Calculated properties

| compound | symmetry | case | theory | remark | result | observed |
|---|---|---|---|---|---|---|
| NiCuAl2 | R3m | - | DFT-PBE | doubtful | avg. Fermi velocity v_F 4.998 10⁵ m/s | - |
| PbTiBa₂O₆ | Amm2, No. 38 | +3% (001) biaxial strain | DFT-PBE | - | E(ε) − E(0) 16.91 meV atom⁻¹; half-trace of the in-plane stress tensor (compression negative) 5.862 GPa | - |
| SnTh₂ | I4/mcm, No. 140 | keeping the Th₂Ge lattice | DFT-PBEsol | - | electronic density of states near the Fermi level (within about 0.2 eV) 0.911 states/eV per atom | - |
| FeAu4 | R-3m | - | DFT-PBE | - | density 16.48 g/cm^3; nearest-neighbor distance averaged over all atoms 2.787 Å; lattice parameter along the a axis 2.896 Å; cell length c 35.12 Å; average Au-site bond length (12 nearest neighbors) 2.908 Å | - |
| Ni₃Co₂Si₁₀ | Immm, No. 71 | +3% [100] uniaxial strain, lateral dimensions fixed | DFT-PBEsol | doubtful: the average over energy may be far from the value at the Fermi level itself, and can even change the other way | electronic density of states near the Fermi level (within about 0.4 eV) 0.190 states/eV per atom | - |
| CuAu-type In₀.₅Ga₀.₅As | - | under uniaxial strain of +3% in the [110] direction | DFT-PBE | - | average transverse strain -0.939 % | - |
| Sc2AlN3 | Immm | - | DFT-r2SCAN | - | mean atomic volume 10.5 Å³ per atom | - |
| ordered Ge₀.₇₅Si₀.₂₅ | P3m1, No. 156 | - | AM05 | - | mean atomic volume 22.3 Å³ per atom | - |
| WSSe | P6̄m2, No. 187 | pressure: 4.5 GPa | r2SCAN+rVV10+SOC | - | computed smallest direct gap 1.515 eV | WSSe (alloy, P63/mmc): optical gap = 1.77 eV (1 layer, micro-photoluminescence peak) |
| LaFeS3 | R3m | at 6 GPa | DFT-PBE | - | volume strain ε_V -10.87 % | - |
| In₃Sc₄N₇ | R3̄m, No. 166 | -1% (0001) biaxial strain | PET-OMAD-S (machine-learned potential) | - | E(ε) − E(0) 3.222 meV atom⁻¹; half-trace of the in-plane stress tensor (compression negative) -4.454 GPa | - |
| ordered HgTe₀.₇₅Se₀.₂₅ | P4̄3m, No. 215 | - | DFT-PBE | - | bulk modulus 36 GPa | - |
| InAlPAs | Pmm2 | - | PBEsol+D3(BJ) | - | mean atomic volume 23.3 Å³ per atom | - |
| TiZrSn₂O₆ | Amm2, No. 38 | -1.5% (001) biaxial strain | DFT-PBE | - | mean atomic volume 14.0 Å³ per atom | - |
| Ti₂HfCN₂ | P3m1, No. 156 | - | DFT-r2SCAN | - | E_f -1.68 eV/atom | - |
| TaScP₂Cl₂ | P6̄m2, No. 187 | - | DFT (LDA) | - | mean atomic volume 17.9 Å³ per atom | - |